| compound | space group | case | theory | remark | theoretical band gap [eV] | measured |
|---|---|---|---|---|---|---|
| TiVS2Te2 | P3m1 | keeping the MoVS2Te2 lattice | PBE+D3(BJ) | - | 0.00 | - |
| berndtite (tin(IV) sulfide) | P-3m1 | - | PBE0@PBE | - | 3.01 | band gap 2.2 eV (298 K, direct) |
| In5GaTe2Se4 | P3m1 | +1.5% [11-20] uniaxial strain | PBE+D3 | doubtful: the gap is so narrow that the bands may be crossed or inverted | 0.10 | - |
| YSc4GaN6 | Cmmm | (010) biaxial strain, ε = -1.6% | DFT (r2SCAN) | - | 0.56 | - |
| sulvanite-type copper tantalum selenide | P-43m | +2.4% strain along the [111] axis, no transverse cell relaxation | DFT-PBEsol | - | 1.55 | unstrained Cu3TaSe4 (P-43m): band gap 2.43 eV (powder, optical absorption) |
| In2SSe2 | P-3m1 | (0001) biaxial strain, ε = +1% | hybrid DFT (HSE06) | - | 0.73 | - |
| CdZnSeTe | P3m1 | (11-20) plane strained biaxially by +2.25%, remaining dimensions unchanged | hybrid DFT (HSE06) | - | 1.32 | - |
| ScInGa2O6 | P-3m1 | -2% biaxial strain in the (10-10) plane | hybrid DFT (HSE06) | - | 3.91 | - |
| YAl3O6 | C2/m | - | HSE06@PBE | - | 6.11 | - |
| TaGeC2 | P3m1 | P3m1 order with 12% unlike pairs | DFT (LDA) | - | 0.00 | - |
| SnAs2S4 | Pnma | - | DFT-PBE | - | 0.70 | - |
| Pb2ZrSnO6 | P4/mmm | - | DFT (LDA) | - | 2.39 | - |
| hafnium(IV) selenide | P-3m1 | keeping the HfS2 lattice | DFT (LDA) | - | 0.00 | unstrained HfSe2 (P-3m1): band gap 1.1 eV |
| HfSnO4 | Cmmm | sheared by +4.5% between the [010] and [001] axes | DFT-PBE | - | 2.35 | - |
| Pd3AlPb2I2 | Imm2 | - | r2SCAN+rVV10 | - | 0.00 | - |
| HfSi2N4 | Cc | - | HSE06@PBE | - | 3.12 | - |
| HfZr2NbO8 | Amm2 | - | PW91 | - | 0.00 | - |
| Cu2InGaO4 | P-3m1 | +2% [0001] uniaxial strain | GW (G0W0 from PBEsol) | - | 1.43 | - |
| Ag3NbSe4 | P-43m | - | PBE+D3(BJ)-ATM | - | 1.39 | - |
| CdZnS2 | R3m | - | HSE06@PBE | - | 2.38 | - |
| niobium monophosphide | I41md | +2% [001] uniaxial strain | HSE03 | - | 0.00 | unstrained NbP (I41md): band gap 0 eV (a metal, no gap) |
| Sr2ZrSnO6 | Pmm2 | - | DFT (LDA) | - | 2.68 | - |
| aluminium nitride | P63/mmc | - | revTPSS | - | 4.89 | AlN (P63mc): band gap 6.28 eV |
| Ga3AlAs4 | Pm | (001) plane strained biaxially by +2%, remaining dimensions unchanged | HSE06@PBE | - | 1.17 | Ga0.75Al0.25As (alloy, F-43m): band gap 1.81 eV (film, 300 K, direct, reflectivity) |
| α-quartz silicon dioxide | - | under 16 GPa | GW (G0W0 from PBE) | - | 9.65 | SiO2 (quartz, P3121) at ambient pressure: band gap 9.0 eV (approximate) |
| sodium metagermanate | Cmc21 | - | revTPSS | - | 3.34 | - |
| Ba2Hf2O5S | I4/mmm | -2.25% [110] uniaxial strain | HSE06@PBE | - | 3.33 | - |
| Ga3Al2SbAs4 | R3m | - | DFT (LDA) | - | 0.00 | - |
| YNbO4 | Cmmm | - | DFT-PBE | - | 2.34 | YNbO4 (C2/c): optical gap 4.4 eV (at an unstated temperature, from Tauc plots of transmittance, on a single crystal) |
| orthorhombic CaCl2 | Pnnm | - | r2SCAN+D4 | - | 6.06 | band gap 10.5 eV (single crystal, XPS and quantum yield) |
| MgZnO2 | P3m1 | -3% strain along the [0001] axis, no transverse cell relaxation | PBE+D3(BJ) | - | 1.90 | Mg0.5Zn0.5O (alloy): band gap 4.5 eV (film) |
| CaCu2O2 | I41/amd | -1.6% uniaxial strain along [110] | DFT (r2SCAN) | - | 1.65 | - |